First-principles data

Calculations on Hf₂ZrSiO₈ (I4̄m2) with MACE-MPA-0 (machine-learned potential) yield a volume of 12 Å³/atom. With PBEsol, we obtain for Nb₄VC₂N₃ (P6̄m2) (-1.5% uniaxial deformation along [112̄0]) a volume of 10 Å³/atom. With PET-MAD-S 1.6 (machine-learned potential), we obtain for rock salt PbSe a volume of 30 Å³/atom. Measurements on it find a volume of 28.45 Å³/atom (120 K, diffraction). With GFN1-xTB (tight binding), we obtain for rock salt PbTe (Fm3̄m) a volume of 30 Å³/atom. Experiment gives PbTe (Fm-3m) a volume of 33.61 Å³/atom (298 K, diffraction). With PET-OMat-S (machine-learned potential), we obtain for Al5P2As3 (R3m) a volume of 22 Å³/atom. Calculations on Ca₃Cu₂O₄Cl₂ (I4/mmm) (-1.2% uniaxial deformation along [001]) with PBE yield a volume of 15 Å³/atom. With PBE, we obtain for infinite-layer SrFeO₂ (ferromagnetic) a volume of 14 Å³/atom. Experiment gives SrFeO2 (P4/mmm) a volume of 13.84 Å³/atom (diffraction). With PBEsol, we obtain for SrAl₂HfO₆ (R32) (external pressure of 16 GPa) a volume of 9 Å³/atom. With PBE+U, we obtain for Eu2SiO4 (P21/c) a volume of 14 Å³/atom. In the lab, Eu2SiO4 (Pnma) shows a volume of 14.10 Å³/atom (diffraction). With GFN1-xTB (tight binding), we obtain for GeBi₄Te₇ (P3̄m1) (+1.2% uniaxial deformation along [112̄0]) a volume of 29 Å³/atom. Calculations on KFe₂Se₂ (I4/mmm) (external pressure of 1.5 GPa) with RPBE (remark: doubtful) yield a volume of 20 Å³/atom. With rev-vdW-DF2, we obtain for Ge₂SiC (P3m1) (external pressure of 0.5 GPa) a volume of 16 Å³/atom. Calculations on W₁₀GeSi₅ (Fmm2) (+1.2% uniaxial deformation along [010]) with PET-MAD-S 1.6 (machine-learned potential) yield a volume of 14 Å³/atom. With PBEsol, we obtain for Au₂ZnSiS₄ (I4̄2m) a volume of 20 Å³/atom. With PET-MAD-S 1.6 (machine-learned potential), we obtain for orthorhombic PtSi (Pnma) a volume of 15 Å³/atom. When it is measured, the volume is 14.79 Å³/atom (diffraction). Calculations on SnGe₂Se₃ (P3̄m1) with PET-MAD-S 1.6 (machine-learned potential) yield a volume of 24 Å³/atom. With r²SCAN+D3(BJ), we obtain for W₃MoS₄Te₄ (P3m1) a volume of 21 Å³/atom. Calculations on SnSe₂ (Ibam) (+0.5% uniaxial deformation along [100]) with LDA yield a volume of 29 Å³/atom. Experiment gives unstrained SnSe2 (P-3m1) a volume of 25.73 Å³/atom (diffraction). With SevenNet-0 (machine-learned potential), we obtain for NiAs-type TiS (+1.5% uniaxial deformation along [112̄0]) a volume of 15 Å³/atom. In the lab, unstrained TiS (P63/mmc) shows a volume of 15.18 Å³/atom (diffraction). Calculations on 1T-HfSe₂ with optB88-vdW yield a volume of 26 Å³/atom. With MACE-MPA-0 (machine-learned potential), we obtain for WNi₃GeSi₃ (Pm) (remark: doubtful: it relaxed to a cell whose proportions differ from the given one's by over 8%) a volume of 13 Å³/atom. With r2SCAN, we obtain for B2 ScAl a volume of 19 Å³/atom. Calculations on HfCoNiSi₂ (I4̄m2) with PET-OMat-S (machine-learned potential) yield a volume of 13 Å³/atom. Calculations on GaBiO₄ (P3₁21) with PBE yield a volume of 17 Å³/atom. With rev-vdW-DF2, we obtain for SiC (R3̄m) a volume of 11 Å³/atom. When SiC (R3m) is measured, the volume is 10.35 Å³/atom (diffraction). Calculations on trigonal Te (ε_biax = -1% in the (0001) plane) with PBEsol+D3(BJ) yield a volume of 30 Å³/atom. When unstrained Te (P3121) is measured, the volume is 33.99 Å³/atom (diffraction). Calculations on SnSi₃C₄ (P4̄3m) (ε_biax = +1% in the (111) plane) with PBE yield a volume of 12 Å³/atom. Calculations on AuAg₂Cu₂In₇ (P2) (external pressure of 6 GPa) with r2SCAN yield a volume of 19 Å³/atom. Calculations on Ge4SSe2Te (Pm) (+2.25% biaxial strain in the (001) plane) with rVV10 yield a volume of 27 Å³/atom. Calculations on Pb₃SSe₂ (P3̄m1) with optB86b-vdW yield a volume of 28 Å³/atom. With r2SCAN, we obtain for LiMg (P-6m2) (+1.5% biaxial strain in the (10-10) plane) a volume of 22 Å³/atom. Calculations on delafossite CuRhO2 (R-3m) with r2SCAN yield a volume of 12 Å³/atom. When it is measured, the volume is 11.71 Å³/atom (diffraction).